Computed values

- rhombohedral aluminum nitride in No. 160, pressure: 5 GPa: r2SCAN0 calculated smallest direct gap 6.977 eV [measured: AlN (F-43m): smallest direct gap = 5.93 eV (film, spectroscopic ellipsometry)]
- trigonal GaInSSe in No. 156, biaxially strained by +1.5% in the (0001) plane: PBEsol on HSE06 bands + spin-orbit coupling electron mobility at 300 K (mean over directions) 550.2 cm²/(V s), electron mobility at 300 K (in the strained plane, on average) 494.4 cm²/(V s), electron mobility at 300 K (normal to the strained plane) 661.8 cm²/(V s), hole mobility at 300 K (mean over directions) 83.06 cm²/(V s), hole mobility at 300 K (in the strained plane, on average) 29.39 cm²/(V s), hole mobility at 300 K (normal to the strained plane) 190.4 cm²/(V s)
- MgHg3SeTe3 in R3m: PBEsol elastic constant C44 10.70 GPa, Poisson's ratio (Hill average) 0.351, longitudinal speed of sound in a polycrystal 2.857 km/s, transverse speed of sound in a polycrystal 1.368 km/s, elastic Debye temperature 143.4 K
- ilmenite-type zinc metasilicate in No. 148, uniaxially strained by -2.25% along [1-100], zero transverse strain: r2SCANh calculated band gap 5.90 eV
- Rh2Cl2IBr3 in P1: r2SCAN+D3(BJ) formation energy -0.79 eV per atom
- tetragonal tungsten digermanide in No. 139, biaxially strained by -2% in the (001) plane: HSE06 calculated band gap 0.00 eV
- BaAlCu2 in R3m: WC volume 22.4 Å³ per atom
- tetragonal MoNW in No. 129: optB88-vdW volume 12.2 Å³ per atom
- K2Na2PbO4 in C2/m: SevenNet-l3i5+D3(BJ) (machine-learned potential) lowest optical phonon at the zone centre (negative if imaginary) 92.46 cm⁻¹
- cubic barium hexafluorotitanate in No. 225: LDA volume 20.7 Å³ per atom
- rhombohedral LuAP in No. 167: r2SCANh calculated band gap 6.93 eV
- tetragonal Cl4Cs2F2Ge in No. 139, pressure: 1 GPa: r²SCAN volume 26.5 Å³ per atom
- triclinic Hg2I2P in No. 2: HSE06+D3(BJ) lowest optical phonon at the zone centre (negative if imaginary) 28.86 cm⁻¹
- tetragonal LaO6SrTi2 in No. 121: WC density of states within about 0.2 eV of the Fermi level 0.275 states/eV per atom
- monoclinic AgCuRb2Se4Zn2 in No. 12: r²SCAN calculated band gap 2.09 eV
- β-indium monoselenide, uniaxial strain ε = +1% along [1-100]: HSE06+D3 (remark: without LO-TO splitting) highest zone-center phonon frequency 228 cm⁻¹ [measured: unstrained InSe (P63/mmc): highest zone-centre phonon = 227 cm⁻¹ (micro-Raman at room temperature)]
- tetragonal GaInLi2Se4 in No. 82, uniaxial strain ε = +1% along [001]: rev-vdW-DF2 volume 25.0 Å³ per atom
- rhombohedral BaBr6Ir in No. 166: PBEsol formation energy -1.09 eV per atom
- rhombohedral BiCd2GaO6 in No. 146: PBE0+SOC (remark: without LO-TO splitting) highest zone-center phonon frequency 669 cm⁻¹
- orthorhombic Al5Ta3 in No. 42: HSE06 volume 16.7 Å³ per atom
- rhombohedral KLuTe2 in No. 166: PBEsol bulk modulus 31 GPa
- BaBeAsH in P3m1: GW (G₀W₀@HSE06) calculated band gap 2.44 eV
- tetragonal As2NbSn2Ti in No. 99: PBEsol bulk modulus 115 GPa
- BiGaO2S in P4mm: PBEsol elastic Debye temperature 330.1 K
- tetragonal Au2CdMg5Pt4 in No. 139: r2SCAN+rVV10 volume 16.2 Å³ per atom
- Sr3W2O9 in R-3m: MACE-MPA-0+D3(BJ) (machine-learned potential) bulk modulus 123 GPa
- SrSiP2 in I-42d: r²SCAN formation energy -0.83 eV per atom
- ZrTiFe4 in F-43m: SevenNet-0 (machine-learned potential) (remark: without LO-TO splitting) highest zone-center phonon frequency 320 cm⁻¹
- rhombohedral AlCTi2 in No. 160: MS2 volume 13.8 Å³ per atom
- tetragonal In2TaTi3 in No. 123, pressure: 2.5 GPa: PBEsol density of states within about 0.2 eV of the Fermi level 0.697 states/eV per atom
- tetragonal B2Mo2V in No. 127: HSE06 calculated band gap 0.00 eV
- cubic Co4NbSc in No. 216, (110) in-plane biaxial strain of +2%, no out-of-plane cell relaxation: SCAN calculated band gap 0.00 eV